According to PBE, Pt [Fm-3m] has a compression modulus of 252 GPa. As measured, it has a bulk modulus of 278.3 GPa (300 K).

According to PET-OMat-S (machine-learned potential), rhombohedral In3Pt2Zn [R3m] has a compression modulus of 88 GPa.

At the PET-OMat-S (machine-learned potential) level, monoclinic GeNi2Pd2Si3 [Pm] shows a compression modulus of 143 GPa.

At the PET-OMAD-S (machine-learned potential) level, Mg3Sb2 [P-3m1] (on the lattice of Mg3Bi2) shows a compression modulus of 34 GPa. As measured, unstrained Mg3Sb2 (trigonal CaAl2Si2-type, P-3m1) has a bulk modulus of 38 GPa (300 K, equation of state fit to powder XRD).

At the MACE-MPA-0 (machine-learned potential) level, orthorhombic Ge4Hf3Ti [Cmmm] shows a compression modulus of 100 GPa.

At the PET-OMAD-S+D3(BJ) (machine-learned potential) level, Ga3AlAs3Bi [Amm2] shows a compression modulus of 61 GPa.

At the MACE-MPA-0 (machine-learned potential) level, δ-tungsten mononitride shows a compression modulus of 501 GPa. Measurements on it find a bulk modulus of 342 GPa (powder, hydrostatic volume compression).

At the PBE+D3(BJ)-ATM level, cubic sodium metaniobate [Pm-3m] shows a compression modulus of 188 GPa. Experimentally, NaNbO3 (Pbcm) has a bulk modulus of 157.5 GPa (298 K).

At the LDA level, bcc elemental iron [Im-3m] shows a compression modulus of 259 GPa. Measurements on Fe (Im-3m) find a bulk modulus of 160 GPa (approximate value).

According to MACE-MPA-0 (machine-learned potential), Y2CO [R-3m] has a compression modulus of 123 GPa.

According to PET-OMat-S (machine-learned potential), trigonal CSi3Sn2 [P3m1] has a compression modulus of 74 GPa.

According to PET-OMat-S (machine-learned potential), Mn3Pt [Pm-3m] (remark: not the ground state) has a compression modulus of 207 GPa.

At the PET-MAD-S 1.6 (machine-learned potential) level, tetragonal IPPd8 [P-4] shows a compression modulus of 120 GPa.

At the PBE+D3(BJ) level, Ga2AsBi [P-4m2] (remark: doubtful: the cell is unstable against strain in DFT) shows a compression modulus of 50 GPa.

According to r²SCAN, cubic perovskite lead(II) zirconate has a compression modulus of 172 GPa. Experiment gives PbZrO3 (orthorhombic (I), Pbam) a bulk modulus of 154 GPa (K0' fixed at 4, Birch-Murnaghan fit, X-ray diffraction).

According to PBEsol, tetragonal BaHf3O9Sr2 [P4/mmm] has a compression modulus of 175 GPa.